With PET-OMAD-S (machine-learned potential), we obtain for rhombohedral Si₃Ge₆C (R3m, No. 160) (remark: without LO-TO splitting) a maximum zone-center phonon frequency (no LO-TO splitting) of 717 cm⁻¹.
With MN12-SX, we obtain for CdI2-type HfSe₂ (uniaxially strained by +3% along [0001], zero transverse strain) a calculated direct band gap of 2.296 eV and a harmonic average of the effective mass of holes over crystal directions of 0.295 m_e. Experimentally, unstrained HfSe2 (1T, P-3m1) has a smallest direct gap of 2.02 eV (reflectivity).
Calculations on trigonal Fe₇GaAl₄ (P3̄m1, No. 164) with MACE-MPA-0 (machine-learned potential) yield an E_form of -0.25 eV atom⁻¹.
Calculations on orthorhombic Zr₂Sn (Pnma, No. 62) with PBEsol yield an electronic density of states near the Fermi level (within about 0.4 eV) of 0.868 states/eV per atom and a total-energy difference E − E_I4/mcm of -49.20 meV per atom.
Calculations on trigonal MoNb₂Se₃Te₃ (P3m1, No. 156) with SevenNet-l3i5 (machine-learned potential) (remark: doubtful: it includes the strain energy of another functional's geometry) yield an E_form of -0.54 eV atom⁻¹.
With r2SCAN, we obtain for monoclinic Ba₅YC₆ (C2/m, No. 12) (constrained to the Ba₅YO₆ lattice) an electronic density of states near the Fermi level (within about 0.4 eV) of 0.997 states/eV per atom.
Calculations on trigonal Nb₃Co₂PdSi₃ (P3m1, No. 156) with LAK yield an electronic density of states near the Fermi level (within about 0.2 eV) of 0.393 states/eV per atom.
Calculations on orthorhombic CoNiPd₄ (Amm2, No. 38) (constrained to the IrNiPd₄ lattice) with r2SCAN yield an average nearest-neighbor distance of 2.662 Å and an average Co-site bond length (12 nearest neighbors) of 2.728 Å.
With OFR2, we obtain for tetragonal Pb₂AlBiO₆ (I4/m, No. 87) a CBM effective mass of 1.37 m_e.
Calculations on orthorhombic ZnNi₅ (Cmmm, No. 65) (uniaxially strained by -1.5% along [100]) with PBEsol yield a calculated electronic band gap of 0.00 eV.
With HSE06, we obtain for tetragonal Ti₄NbN₄ (I4/m, No. 87) a calculated electronic band gap of 0.00 eV.
With PBEsol, we obtain for TaRu4Au (F-43m) a calculated density of 14.37 g/cm3, an average nearest-neighbor distance of 2.658 Å, an a-axis length of 7.124 Å and an average Ru-site bond length (6 nearest neighbors) of 2.519 Å.
Calculations on tetragonal ordered Sn₀.₅Si₀.₅As (I4̄2d, No. 122) with rMS-RPBEl yield a volume of 24.1 Å3/atom.
Calculations on hexagonal YPdP (P6̄m2, No. 187) with r2SCAN yield a volume of 18.9 Å3/atom.
With WC, we obtain for trigonal ordered Cd₀.₅Mg₀.₅S₀.₂₅Se₀.₇₅ (P3m1, No. 156) a calculated electronic band gap of 1.20 eV.
With revTPSS, we obtain for tetragonal SnTe₃ (P4/mmm, No. 123) (remark: doubtful) an electronic density of states near the Fermi level (within about 0.2 eV) of 0.515 states/eV per atom and an average v_F of 9.424 10⁵ m/s.